A15 V3Au, uniaxial strain ∥ [110]: +2%, transverse dimensions constant; PBEsol; average DOS within approximately ±0.2 eV of the Fermi level: 1.775 states/eV per atom; E(ε) − E(0): 5.013 meV per atom; uniaxial stress (+ tensile, − compressive): 5.693 GPa
RbF (Fm-3m), on the lattice of CsF; PBE0; theoretical smallest direct gap: 7.757 eV; vs experiment: unstrained RbF (Fm-3m): band gap 10.3 eV
CrPt (P4/mmm, #123), -1% strain applied along the [001] axis; r2SCAN; average DOS within approximately ±0.4 eV of the Fermi level: 1.149 states/eV per atom; maximum local spin moment: 3.103 μ_B; E(ε) − E(0): 1.024 meV per atom; uniaxial stress (+ tensile, − compressive): -2.159 GPa; vs experiment: unstrained CrPt (CuAuI type, P4/mmm): ordered moment 2.24 μB (for Cr, 300 K, atomically ordered)
CoIrSb2O8 (P-1, #2), (010) plane strained biaxially by +0.75%; r2SCAN; theoretical electronic band gap: 0.00 eV
La4PdO8 (Cmmm, #65); r2SCAN (remark: doubtful); average electron effective mass: 1.61 m₀
Cu4AgAl5 (P4/mmm, #123), lattice fixed to that of Cu4NiAl5; PET-OMat-S (machine-learned potential); shear modulus (VRH average): 25.46 GPa; Hill Young's modulus EH: 72.45 GPa; single-crystal elastic constant C11: 167.4 GPa; single-crystal elastic constant C12: 155.3 GPa; single-crystal elastic constant C13: 153.4 GPa; single-crystal elastic constant C33: 155.8 GPa
silicon carbide (P-4m2, #115); r2SCAN; atomic volume: 10.6 Å³/atom; vs experiment: SiC (R3m): volume 10.36 Å³/atom (diffraction)
cubic cesium lead bromide (Pm-3m, #221); r2SCAN; atomic volume: 41.8 Å³/atom; vs experiment: volume 40.45 Å³/atom (diffraction)
Pb4MnSe2Te3 (I4mm, #107), (001) plane strained biaxially by +2.4%; PBEsol+U (remark: not the ground state); magnetic moment per atom: 0.50 μ_B/atom
HfZr2Pt4Bi4 (I-42m), +3.38% shear strain between [100] and [001]; r2SCAN; E(ε) − E(0): 4.094 meV per atom; shear stress σs: 1.577 GPa
Mg2GaO4 (I4/mmm, #139), lattice fixed to that of Mg2AlO4; optPBE-vdW; average DOS within approximately ±0.2 eV of the Fermi level: 0.718 states/eV per atom
C6H4BrNO (P21, #4), external pressure of 8 GPa; HSE06+D3; unit-cell parameter a: 6.525 Å; b lattice parameter: 3.466 Å; lattice parameter c: 10.94 Å; mass density: 2.635 g/cc; average nearest-neighbor distance ⟨dNN⟩: 1.205 Å; d_min(C–first shell): 1.073 Å; vs experiment: C6H4BrNO (P21): a = 6.436, b = 3.837, c = 12.878 Å (single crystal, 100 K, single-crystal diffraction, on the paper's own axes)